Calculated properties

C28H16S2 (P21/c), at 1.5 GPa by HSE06+D3(BJ) -> mean atomic volume 9 Å^3/atom; vs experiment: C28H16S2 (P21/c) at ambient pressure: volume 10.14 Å³/atom (113 K, diffraction)
FeSi2 (Cmce) by PBEsol -> mean atomic volume 12 Å^3/atom; vs experiment: volume 12.54 Å³/atom (diffraction)
CO2 (P42/mnm) by HSE06+D3(BJ) -> mean atomic volume 15 Å^3/atom; vs experiment: CO2 (Pa-3): volume 14.82 Å³/atom (150 K, diffraction)
C20H14N2 (P-1), at 2 GPa by non-SCC DFTB+LJ (tight binding) (remark: doubtful) -> electron effective mass m* 7.43 m₀
InAl2P3 (C2/m) by r2SCAN (remark: doubtful) -> directionally averaged hole effective mass (harmonic mean) 0.361 m₀
CaRh3Ge2 (P6/mmm), -2% [0001] uniaxial strain by PBEsol -> strain energy per atom 5.186 meV/atom, uniaxial normal stress (compression negative) -4.888 GPa
SnGe4Si (P3m1) by LDA -> calculated band gap 0.0 eV
Au2Ag2Ga (C2/c) by PET-OMat-S (machine-learned potential) (remark: without LO-TO splitting) -> maximum zone-center phonon frequency (no LO-TO splitting) 158 1/cm
InB3NP3 (Pm) by BEEF-vdW -> calculated band gap 0.0 eV
Cs2LiFeCl6 (Fm-3m) by optPBE-vdW (remark: not the ground state) -> calculated band gap 0.6 eV
LaScAl2O6 (P4/mmm), at 9 GPa by r2SCAN -> electron effective mass m* 0.79 m₀
KInC2O6 (R-3) by MACE-MPA-0+D3(BJ) (machine-learned potential) -> mean atomic volume 14 Å^3/atom
V2Al5Fe (Cmmm), at 5 GPa by PBEsol -> magnetization M 0.5 μ_B/atom
Cu2V2Se3S3 (Pm), +1.5% [001] uniaxial strain by rev-vdW-DF2 -> calculated band gap 0.0 eV
Hf9Ni11 (I4/m), at 6 GPa by PET-OMAD-S (machine-learned potential) -> mean atomic volume 15 Å^3/atom
MgAg2SiS2Se2 (C2) by LDA -> electron effective mass m* 0.17 m₀